When TlNbOBr4 (C2) is calculated with rVV10, the lowest ω_opt(Γ) (< 0 if imaginary) is 28.24 cm-1.
When AlZnV4N2 (P-6m2, #187) is calculated with GGA-PBEsol, the lowest ω_opt(Γ) (< 0 if imaginary) is 97.39 cm-1, the e-ph resistivity at 300 K (I ∥ ab) is 23.14 μΩ·cm, the phonon resistivity ρ_ph parallel to c at T = 300 K is 43.17 μΩ·cm, the electron-phonon coupling constant λ is 0.352 and the electron mean free path λ (300 K) is 4.666 nm.
We ran r²SCAN on InCu3C (Pm-3m, #221) (lattice fixed to that of Ni3InC) (remark: doubtful) and found that its lowest ω_opt(Γ) (< 0 if imaginary) is 75.85 cm-1.
When Fr2MnI2Cl4 (I4/mmm) (-1% biaxial strain in the (001) plane) is calculated with r²SCAN, the lowest ω_opt(Γ) (< 0 if imaginary) is 31.89 cm-1.
When Mo6As5P (P-62m, #189) is calculated with GGA-PBEsol, the lowest ω_opt(Γ) (< 0 if imaginary) is 132.8 cm-1.
We ran r²SCAN on MnW3Ta2 (R-3m, #166) and found that its lowest ω_opt(Γ) (< 0 if imaginary) is 124.0 cm-1.
When ScGd3O (Pm-3m, #221) is calculated with r²SCAN (remark: not the ground state), the lowest ω_opt(Γ) (< 0 if imaginary) is 88.66 cm-1.
When CuLiNaPS4 (I-4, #82) (-1.6% equibiaxial strain in (001)) is calculated with r²SCAN, the lowest ω_opt(Γ) (< 0 if imaginary) is 71.65 cm-1, the orientationally averaged electronic relative permittivity ε_r,∞ is 5.042, the n_avg (long-wavelength limit, mean over directions) is 2.245 and the birefringence n_∥ − n_⊥ relative to the optic axis is 0.047.
When In4As3Sb (P3m1) is calculated with GGA-PBEsol (remark: metallic, and in good metals electrons carry most of the heat; the lattice part leaves out scattering by electrons, so may be too high), the lowest ω_opt(Γ) (< 0 if imaginary) is 28.54 cm-1, the κ_l,avg (300 K) is 9.488 W/mK, the lattice thermal conductivity κ_⊥ (normal to c) at 300 K is 10.07 W/mK and the direction-averaged lattice contribution to the thermal conductivity at 300 K with every element isotopically pure is 9.508 W/mK.
We ran GGA-PBEsol on germanium diselenide (GeSe2) (P41212, #92) and found that its lowest ω_opt(Γ) (< 0 if imaginary) is 35.78 cm-1, its orientationally averaged electronic relative permittivity ε_r,∞ is 9.552 and its n_avg (long-wavelength limit, mean over directions) is 3.091. Measurements on GeSe2 (phase not stated) find a refractive index of 3.32 (at 589 nm, greatest principal value).
When Hf3SnO8 (I-42m) (+2.4% biaxial strain in the (001) plane) is calculated with r²SCAN, the lowest ω_opt(Γ) (< 0 if imaginary) is 39.47 cm-1, the orientationally averaged electronic relative permittivity ε_r,∞ is 4.732, the n_avg (long-wavelength limit, mean over directions) is 2.175 and the birefringence n_∥ − n_⊥ relative to the optic axis is -0.126.
We ran rev-vdW-DF2 on 2H-tin(IV) sulfide (P-3m1, #164) (-3% equibiaxial strain in (0001)) and found that its lowest ω_opt(Γ) (< 0 if imaginary) is 201.6 cm-1, its κ_l,avg (300 K) is 13.00 W/mK, its lattice thermal conductivity κ_⊥ (normal to c) at 300 K is 18.44 W/mK, its c-axis lattice thermal conductivity at 300 K is 2.122 W/mK and its direction-averaged lattice contribution to the thermal conductivity at 300 K with every element isotopically pure is 13.40 W/mK. When SnS2 (P-3m1) is measured, the thermal conductivity is 3.45 W/(m K) (nanostructure, 16 nm, in the basal plane, 295 K, microfabricated thermoelectric measurement platform).
We ran optPBE-vdW on CuPd2Fe (P4/mmm, #123) and found that its lowest ω_opt(Γ) (< 0 if imaginary) is 100.1 cm-1.
We ran SevenNet-l3i5 (machine-learned potential) on NbWTa2P4 (P-6m2, #187) and found that its lowest ω_opt(Γ) (< 0 if imaginary) is 90.37 cm-1.
We ran r²SCAN on Si2C3 (I-4m2, #119) (P = 5 GPa) and found that its lowest ω_opt(Γ) (< 0 if imaginary) is 234.4 cm-1, its κ_l,avg (300 K) is 93.71 W/mK, its lattice thermal conductivity κ_⊥ (normal to c) at 300 K is 101.6 W/mK and its direction-averaged lattice contribution to the thermal conductivity at 300 K with every element isotopically pure is 100.7 W/mK.
When YCo2Sn (I4/mmm) (on the lattice of YRh2Sn) is calculated with r²SCAN, the lowest ω_opt(Γ) (< 0 if imaginary) is 86.95 cm-1.